{"formula": "NbRuMo₂", "sg": "#216", "xc": "GGA-PBEsol", "lowest zone-center optical phonon frequency (negative if imaginary) [cm^-1]": 112.5}
{"formula": "CuAgHgSnS₄", "sg": "#82", "xc": "r²SCAN", "lowest zone-center optical phonon frequency (negative if imaginary) [cm^-1]": 32.24}
{"formula": "TiPt₂S₆", "sg": "#12", "xc": "rVV10", "lowest zone-center optical phonon frequency (negative if imaginary) [cm^-1]": -151.6}
{"formula": "KLa₂NbO₆", "sg": "#12", "xc": "PBE0", "lowest zone-center optical phonon frequency (negative if imaginary) [cm^-1]": 91.88}
{"formula": "VFeCoSn", "sg": "#216", "xc": "AM05", "lowest zone-center optical phonon frequency (negative if imaginary) [cm^-1]": 165.1}
{"formula": "MgHg4Se4Te", "sg": "I-4m2", "xc": "MACE-MPA-0 (machine-learned potential)", "lowest zone-center optical phonon frequency (negative if imaginary) [cm^-1]": 19.76}
{"formula": "Rh₂Sn₃Pb", "sg": "#42", "case": "under 12 GPa pressure", "xc": "GGA-PBEsol", "lowest zone-center optical phonon frequency (negative if imaginary) [cm^-1]": 93.61}
{"formula": "Nb4B2SnTe", "sg": "P-6m2", "xc": "MACE-MPA-0 (machine-learned potential)", "lowest zone-center optical phonon frequency (negative if imaginary) [cm^-1]": 74.99}
{"formula": "Sc4Ir2Au", "sg": "R-3m", "xc": "MACE-MPA-0 (machine-learned potential)", "lowest zone-center optical phonon frequency (negative if imaginary) [cm^-1]": 73.77}
{"formula": "Zn₂Pb₃Te₅", "sg": "#119", "case": "constrained to the Zn₂Hg₃Te₅ lattice", "xc": "PET-OMAD-S+D3(BJ) (machine-learned potential)", "lowest zone-center optical phonon frequency (negative if imaginary) [cm^-1]": -54.98}
{"formula": "Mo4Pt", "sg": "R-3m", "xc": "GGA-PBEsol", "lowest zone-center optical phonon frequency (negative if imaginary) [cm^-1]": 107.2, "phonon-limited basal-plane resistivity at 300 K [uOhm cm]": 34.49, "phonon-induced electrical resistivity in the c direction at 300 K [uOhm cm]": 23.37, "λ": 0.616, "electronic mean free path ℓ at 300 K [nm]": 3.710}
{"formula": "NbRuIrCo", "sg": "Pmmm", "case": "-0.8% biaxial strain in the (001) plane", "xc": "r²SCAN", "lowest zone-center optical phonon frequency (negative if imaginary) [cm^-1]": 146.6}
{"formula": "CMo₂", "sg": "#164", "xc": "r²SCAN", "lowest zone-center optical phonon frequency (negative if imaginary) [cm^-1]": 187.2}
{"formula": "Sr₃GeO₅", "sg": "#215", "case": "under 20 GPa pressure", "xc": "GGA-PBEsol", "lowest zone-center optical phonon frequency (negative if imaginary) [cm^-1]": -52.80}
{"formula": "α-ditantalum carbide", "sg": "#164", "case": "+3.6% shear deformation between [112̄0] and [11̄00]", "xc": "HISS", "lowest zone-center optical phonon frequency (negative if imaginary) [cm^-1]": 126.2}
{"formula": "Ti₂VAg", "sg": "#131", "xc": "HISS", "lowest zone-center optical phonon frequency (negative if imaginary) [cm^-1]": -197.7}
{"formula": "TiPdIrAu", "sg": "#119", "xc": "GGA-PBEsol", "lowest zone-center optical phonon frequency (negative if imaginary) [cm^-1]": 115.3, "phonon-limited basal-plane resistivity at 300 K [uOhm cm]": 22.09, "phonon-induced electrical resistivity in the c direction at 300 K [uOhm cm]": 11.00, "λ": 0.283, "electronic mean free path ℓ at 300 K [nm]": 8.911}
{"formula": "LiBaAlSb2", "sg": "I-4m2", "xc": "PET-OMat-S (machine-learned potential)", "lowest zone-center optical phonon frequency (negative if imaginary) [cm^-1]": 61.42}
{"formula": "zircon-type hafnium(IV) silicate", "xc": "GGA-PBEsol", "lowest zone-center optical phonon frequency (negative if imaginary) [cm^-1]": 135.5, "Tr(κ_L)/3 at 300 K [W m⁻¹ K⁻¹]": 19.42, "κ_L perpendicular to c at 300 K [W m⁻¹ K⁻¹]": 18.70, "lattice thermal conductivity in the c direction at 300 K [W m⁻¹ K⁻¹]": 20.85, "average lattice thermal conductivity of the isotopically pure crystal at 300 K [W m⁻¹ K⁻¹]": 19.54, "expt.": "thermal conductivity 13.3 W/(m K) (polycrystal, 97.6% dense, 303 K, laser flash and hot disk), thermal conductivity 11 W/(m K) (polycrystal, 295 K)"}
{"formula": "LuZnAsO", "sg": "#166", "xc": "GGA-PBEsol", "lowest zone-center optical phonon frequency (negative if imaginary) [cm^-1]": 65.59}
{"formula": "ordered MgMnSe₀.₅Te₁.₅", "sg": "#115", "case": "constrained to the Mg₂Zn₂SeTe₃ lattice", "xc": "GGA-PBEsol", "lowest zone-center optical phonon frequency (negative if imaginary) [cm^-1]": 30.08}
{"formula": "Cu₃Sn₂Pb", "sg": "#155", "case": "constrained to the Ir₃Sn₂Pb lattice", "xc": "r²SCAN", "lowest zone-center optical phonon frequency (negative if imaginary) [cm^-1]": 46.92}
{"formula": "D022 tantalum trialuminide", "sg": "#139", "case": "+1% biaxial strain parallel to (001)", "xc": "MACE-MPA-0 (machine-learned potential)", "lowest zone-center optical phonon frequency (negative if imaginary) [cm^-1]": 170.4}
{"formula": "W₃TaN₄", "sg": "#6", "xc": "PET-MAD-S 1.6 (machine-learned potential)", "lowest zone-center optical phonon frequency (negative if imaginary) [cm^-1]": 78.13}